Formula, lab value, Functional, Atomic volume [Å³/atom]
hexagonal-diamond germanium, "Ge (Fd-3m): volume 22.64 Å³/atom (298 K, diffraction)", PBE, 24.0